DFT results

TaHf2S3Se3 (Cm) by vdW-DF-C09 → computed band gap 0.00 eV
CrFe2ZnN (P4/mmm) by r2SCAN meta-GGA → computed band gap 0.00 eV
cubic germanium selenide, at 2 GPa by SCAN → computed band gap 0.00 eV [experiment: GeSe (Pnma) at ambient pressure: band gap 1.0 eV (single crystal, optical absorption)]
HfZrTi6Ge4 (Amm2, no. 38) by HISS → computed band gap 0.00 eV